We ran HSE06 hybrid DFT on rhombohedral W₂Ba₃O₉ (space group #167) and found that its calculated band-gap energy is 5.1 eV.
We ran HSE06 hybrid DFT on monoclinic MnCa₅O₆ (space group #12) and found that its calculated band-gap energy is 4.4 eV.
When trigonal ZnAgLaAs₂ (space group #156) is calculated with HSE06 hybrid DFT, the calculated band-gap energy is 0.8 eV.
When monoclinic Na₄P₂S₆ (space group #12) is calculated with HSE06 hybrid DFT, the calculated band-gap energy is 3.9 eV.
We ran HSE06+D3 on monoclinic Sn₅S₆ (space group #12) and found that its calculated band-gap energy is 0.0 eV.
We ran HSE06 hybrid DFT on Li2HgHfF8 (space group I-4) and found that its calculated band-gap energy is 6.1 eV.
When InSiTe3 (space group P-31m) is calculated with G0W0 with spin-orbit coupling, the calculated band-gap energy is 0.9 eV.
When orthorhombic Ru₂Sr₃O₇ (space group #68) is calculated with r2SCAN meta-GGA, the calculated band-gap energy is 0.0 eV.
We ran r²SCAN+rVV10 on orthorhombic CdCu₂GeS₄ and found that its calculated band-gap energy is 0.8 eV. In the lab, it shows a band gap of 2.05 eV (orthorhombic wurtzite-like, quoted from earlier experiment).
We ran r2SCAN meta-GGA on orthorhombic ordered HgTe₀.₂₅Se₀.₇₅ (space group #31) and found that its calculated band-gap energy is 0.0 eV.
We ran HSE06 hybrid DFT on trigonal Ga₂Mg₂Se₂S₃ (space group #164) and found that its calculated band-gap energy is 2.5 eV.
When trigonal Pt₂PbTe₃ (space group #164) is calculated with r²SCAN+rVV10, the calculated band-gap energy is 0.0 eV.
When AgZn2AlTe4 (space group I-42m) is calculated with G0W0 with spin-orbit coupling, the calculated band-gap energy is 2.1 eV.
We ran HSE06 hybrid DFT on orthorhombic CaKBr₃ (space group #62) and found that its calculated band-gap energy is 5.9 eV.
When Ca7FeNb8F48 (space group P-1) is calculated with HSE06 hybrid DFT, the calculated band-gap energy is 2.2 eV.
When tetragonal Bi₂LaLi (space group #129) is calculated with r²SCAN+rVV10, the calculated band-gap energy is 0.0 eV.
When monoclinic In₂Mg₃Sr (space group #12) is calculated with r²SCAN+rVV10, the calculated band-gap energy is 0.0 eV.
We ran HSE06 hybrid DFT on Ba3MgSb2O9 (space group P63/mmc) and found that its calculated band-gap energy is 4.8 eV.
We ran HSE06 hybrid DFT on triclinic LiVP₄O₁₂·6H₂O (space group #2) and found that its calculated band-gap energy is 3.8 eV.
When rhombohedral MoV₃O₆ (space group #155) is calculated with HSE06 hybrid DFT, the calculated band-gap energy is 0.7 eV.
When K2PdBr4 (space group P4/mmm) is calculated with HSE06 hybrid DFT, the calculated band-gap energy is 2.5 eV. As measured, it has an optical gap of 1.82 eV (single crystal, 8 K, optical absorption).
When tetragonal MoAl₂O₆ (space group #136) is calculated with PBE0, the calculated band-gap energy is 3.1 eV.
We ran GW (G0W0 from r²SCAN) on orthorhombic Mg₂BaO₃ (space group #71) (start: r²SCAN) and found that its calculated band-gap energy is 5.6 eV.
We ran HSE06 hybrid DFT on cubic BaNa₂GeO₄ (space group #198) and found that its calculated band-gap energy is 4.7 eV.